* clausthalite (lead(II) selenide), uniaxial strain ∥ [111]: -1.2%: PET-OMAD-S (machine-learned potential) (remark: without LO-TO splitting) highest Γ-point phonon frequency 54 cm⁻¹; vs observed: unstrained PbSe (Fm-3m): zone-centre TO phonon = 5.4 meV, or 43.6 cm⁻¹ (far-infrared reflection)
* YSbO4 (space group #14): r2SCAN (remark: without LO-TO splitting) highest Γ-point phonon frequency 755 cm⁻¹
* AuInSb2 (space group #25): HSE06 (remark: doubtful: it relaxed to a cell whose proportions differ from the given one's by over 8%; without LO-TO splitting) highest Γ-point phonon frequency 102 cm⁻¹
* Ba2AlAsO6 (space group #225): HSE06 (remark: without LO-TO splitting) highest Γ-point phonon frequency 700 cm⁻¹
* Ga2SeS (space group P2/m): PBEsol (remark: doubtful: it relaxed to a cell whose proportions differ from the given one's by over 8%; without LO-TO splitting) highest Γ-point phonon frequency 360 cm⁻¹; vs observed: GaSe0.5S0.5 (alloy, layered hexagonal, P63/mmc): highest zone-centre phonon = 340 cm⁻¹ (Raman spectroscopy)
* B3N2P (space group #156): GFN1-xTB (tight binding) (remark: without LO-TO splitting) highest Γ-point phonon frequency 1042 cm⁻¹
* MgZn4S3Se2 (space group #160), uniaxial strain ∥ [1-100]: +3.6%: r2SCAN (remark: without LO-TO splitting) highest Γ-point phonon frequency 380 cm⁻¹
* TiNBr (space group R-3m): HSE06+D3(BJ) (remark: without LO-TO splitting) highest Γ-point phonon frequency 682 cm⁻¹
* Zr3AgZn2 (space group #123), -0.8% (001) biaxial strain: r2SCAN (remark: without LO-TO splitting) highest Γ-point phonon frequency 187 cm⁻¹
* Sc8Si5C (space group #82): PET-OMat-S (machine-learned potential) (remark: without LO-TO splitting) highest Γ-point phonon frequency 410 cm⁻¹
* YC (yttrium monocarbide) (space group #166): PET-OMAD-S (machine-learned potential) (remark: without LO-TO splitting) highest Γ-point phonon frequency 508 cm⁻¹
* Ba2CuAuO4 (space group #123), -2% (100) biaxial strain: HSE06 (remark: doubtful: the cells may be in different spin or electronic states, so their differences needn't come from the stated change; without LO-TO splitting) highest Γ-point phonon frequency 604 cm⁻¹
* Ba4SeS2Te (space group #47): r2SCAN+D3(BJ)-ATM (remark: without LO-TO splitting) highest Γ-point phonon frequency 198 cm⁻¹
* N (nitrogen) (space group #194), uniaxial strain ∥ [11-20]: +1.5%: r2SCAN+D3(BJ) (remark: without LO-TO splitting) highest Γ-point phonon frequency 2498 cm⁻¹; vs observed: unstrained N2 (Pa-3): highest zone-centre phonon = 2328 cm⁻¹ (Raman)
* BaSrCdF6 (space group Imm2): PBEsol (remark: without LO-TO splitting) highest Γ-point phonon frequency 350 cm⁻¹
* ZnAl2SnO6 (space group #164): MACE-MPA-0+D3(BJ) (machine-learned potential) (remark: without LO-TO splitting) highest Γ-point phonon frequency 806 cm⁻¹